First-principles data

[DFT (r2SCAN)] hexagonal close-packed Re: density of states within about 0.2 eV of the Fermi level = 0.725 states/eV per atom
[DFT-PBE] TeMoO6 (space group P4/mmm), at 5 GPa: lattice constant a = 5.329 Å, lattice constant c = 3.770 Å, density = 4.955 g/cm³, mean distance to the nearest neighbour = 1.883 Å, shortest distance from Mo to its first shell of neighbours = 1.882 Å, longest distance from Mo to its first shell of neighbours = 1.885 Å
[rSCAN] titanium gold carbide (Ti3AuC) (space group Pm-3m), constrained to the Ti3TlC lattice: calculated band gap = 0.00 eV
[hybrid DFT (HSE06)] BaSrHfZrO6 (space group Pmmm), constrained to the BaSrHfTiO6 lattice: calculated band gap = 5.07 eV
[DFT-PBE] rhombohedral Sb (space group R-3m), at 0.5 GPa: lowest optical phonon at the zone centre (negative if imaginary) = 97.96 cm⁻¹
[MACE-MPA-0 (machine-learned potential)] nickel bismuth antimonide (Ni4Bi3Sb) (space group P-6m2): elastic constant C44 = 58.29 GPa, Poisson's ratio (Hill average) = 0.287, longitudinal speed of sound in a polycrystal = 3.809 km/s, transverse speed of sound in a polycrystal = 2.083 km/s, elastic Debye temperature = 257.2 K
[DFT-PBEsol] Zr3Ga2 (space group P4/mbm), +0.75% biaxial strain in the (001) plane: volume = 19.4 Å³ per atom [measured: unstrained Zr3Ga2 (P4/mbm): volume = 19.94 Å³/atom (diffraction)]
[DFT (LDA)] NaLiTaVO6 (space group R3), +2.4% biaxial strain parallel to (11-20) (remark: doubtful): mean electron mass = 1.91 electron masses
[DFT-PBE] rock-salt ZnO (space group Fm-3m), +1.5% biaxial strain parallel to (001) (remark: without LO-TO splitting): top optical phonon = 274 cm⁻¹ [measured: unstrained ZnO (P63mc): highest zone-centre phonon = 551.7 cm⁻¹ (single crystal, 10 K, inelastic neutron scattering)]
[DFT-PBE] AuAlSb4O12 (space group P2/m), -1.6% biaxial strain parallel to (010): energy relative to the unstrained cell = 3.418 meV/atom, mean in-plane stress, positive in tension = -2.798 GPa
[mBJ] Sn3S2Se (space group Immm): calculated band gap = 0.00 eV
[PET-OMat-S (machine-learned potential)] GeZrN2 (space group P-6m2) (remark: without LO-TO splitting): top optical phonon = 519 cm⁻¹
[DFT-PBEsol] CdHgTe2 (space group P-4m2), -2% uniaxial strain along [100]: lowest optical phonon at the zone centre (negative if imaginary) = 24.42 cm⁻¹
[DFT (LDA)] TiMo3Fe8 (space group P3m1): calculated band gap = 0.00 eV
[SevenNet-0+D3(BJ) (machine-learned potential)] ordered Hf0.5Zr0.5S2 (space group P2/m), -1% biaxial strain parallel to (100): volume = 21.3 Å³ per atom
[DFT (LDA)] ordered GaP0.625As0.375 (space group Pm), +0.5% biaxial strain parallel to (100): calculated band gap = 0.72 eV